Q: What does LDA give for K2SI3Br3 (Fmm2) (+2.4% biaxial strain in the (001) plane)?
A: The volume is 30.8 Å³/atom.

Q: What does r²SCAN give for Os2PO5 (No. 141) (ε_[001] = -3%, uniaxial)?
A: The volume is 11.6 Å³/atom.

Q: What does GGA-PBEsol give for Zn4NiCuGa2 (No. 123)?
A: The volume is 13.7 Å³/atom.

Task: estimate the GFN1-xTB (tight binding) result for In2Ga3Al3As8 (No. 156) (P3m1-type order, 30% pairs of dissimilar atoms).
Answer: volume 23.6 Å³/atom

Q: What does GGA-PBEsol give for HfCo2Ni2Al3 (No. 115)?
A: The volume is 12.5 Å³/atom.

Q: What does GGA-PBEsol give for rhombohedral perovskite LaCuO3?
A: The volume is 11.3 Å³/atom.
As measured, it has a volume of 11.54 Å³/atom (diffraction).

Task: estimate the GGA-PBEsol result for Co4Ni (No. 71) ((100) in-plane biaxial strain of -1%).
Answer: volume 10.2 Å³/atom

Task: estimate the WC result for Ni3AgSn2Sb (Cm) (at 12 GPa).
Answer: volume 15.8 Å³/atom

Task: estimate the r2SCAN+D3(BJ) result for InGa7Se5S3 (No. 156).
Answer: volume 23.9 Å³/atom

Task: estimate the GGA-PBEsol result for GdLa2O4Cl (No. 123).
Answer: volume 18.0 Å³/atom

Q: What does MACE-MPA-0 (machine-learned potential) give for CuGa3As2Se2 (No. 115)?
A: The volume is 23.3 Å³/atom.

Task: estimate the r²SCAN result for Mg2SnCdTe4 (No. 12).
Answer: volume 28.3 Å³/atom